First-principles data

In the lab, YTaO4 (P2/c) at ambient pressure shows a volume of 12.21 Å³/atom (diffraction).
Task: estimate the PET-OMat-S (machine-learned potential) result for yttrium tantalate (P-4m2, No. 115) (P = 4.5 GPa).
Answer: cell volume per atom 11.4 Å³/atom

In the lab, Ge2N2O (Cmc21) shows a volume of 13.68 Å³/atom (diffraction).
Q: What does MACE-MPA-0 (machine-learned potential) give for Ge2N2O (Cmc21, No. 36)?
A: The cell volume per atom is 14.2 Å³/atom.

Task: estimate the r2SCAN+D3(BJ) result for ordered Cd0.5Hg0.5Te (P-4m2, No. 115).
Answer: cell volume per atom 34.8 Å³/atom

Q: What does DFT (PBEsol) give for GeHfSiV (Pmm2, No. 25)?
A: The cell volume per atom is 15.7 Å³/atom.

When FeO (R-3m) is measured, the volume is 10.07 Å³/atom (8 K, diffraction).
Q: What does PET-OMat-S (machine-learned potential) give for NiAs-type iron(II) oxide (remark: doubtful: it relaxed to a cell whose proportions differ from the given one's by over 8%)?
A: The cell volume per atom is 10.6 Å³/atom.

Task: estimate the SevenNet-l3i5 (machine-learned potential) result for Cd2Mg2S3Se (P3m1, No. 156).
Answer: cell volume per atom 25.5 Å³/atom

Q: What does DFT (PBE) give for Hg3S2Te (I4/mmm, No. 139)?
A: The cell volume per atom is 24.5 Å³/atom.

Q: What does DFT (PBEsol) give for BaO6Pt2Sr (P-6m2, No. 187) (P = 5 GPa)?
A: The cell volume per atom is 13.8 Å³/atom.

Task: estimate the SevenNet-l3i5 (machine-learned potential) result for LN-type zinc metastannate.
Answer: cell volume per atom 11.7 Å³/atom

Q: What does MACE-MPA-0 (machine-learned potential) give for Ag2FTe2Y (Cmmm, No. 65)?
A: The cell volume per atom is 27.6 Å³/atom.

Q: What does PET-OMat-S (machine-learned potential) give for CuInSn2 (P-3m1, No. 164)?
A: The cell volume per atom is 24.5 Å³/atom.

Q: What does DFT (PBEsol) give for K2CoSe2 (Ibam) (spins alternating (001) planes)?
A: The cell volume per atom is 27.5 Å³/atom.

Task: estimate the PET-OMat-S+D3(BJ) (machine-learned potential) result for BiSbSe3 (Pnma, No. 62).
Answer: cell volume per atom 26.8 Å³/atom

Q: What does DFT (PBE) give for Ba3Ti2SnO9 (Cm)?
A: The cell volume per atom is 13.6 Å³/atom.

Task: estimate the DFT-LDA result for Cd3MgSe7Zn3 (R3m, No. 160) ((0001) plane strained biaxially by +1.5%).
Answer: cell volume per atom 25.3 Å³/atom

Q: What does PET-OMat-S (machine-learned potential) give for Fe2Pd (P-3m1, No. 164)?
A: The cell volume per atom is 13.3 Å³/atom.